PET-OMat-S (machine-learned potential) gives hexagonal perovskite NiRbCl<sub>3</sub> (-3% biaxial strain in the (0001) plane) a softest optical mode frequency at q = 0 (negative if unstable) of 34.79 cm⁻¹.
DFT-PBEsol gives Ga3AlN4 (P3m1) (+0.5% biaxial strain in the (10-10) plane) an electron effective mass of 0.20 m₀.
DFT-PBEsol gives cubic ZrSrO<sub>3</sub> a formation energy of -3.34 eV/atom. Experiment gives ZrSrO3 (orthorhombic perovskite, Pnma) a formation enthalpy of -1768 kJ/mol (powder, 298.15 K, emf third-law analysis combined with binary oxide data).
AM05+U gives shandite Pb<sub>2</sub>Ni<sub>3</sub>S<sub>2</sub> (+2% biaxial strain in the (0001) plane) an E<sub>strain</sub> of 3.928 meV per atom and a ⟨σ<sub>∥</sub>⟩ (tension positive) of 2.168 GPa.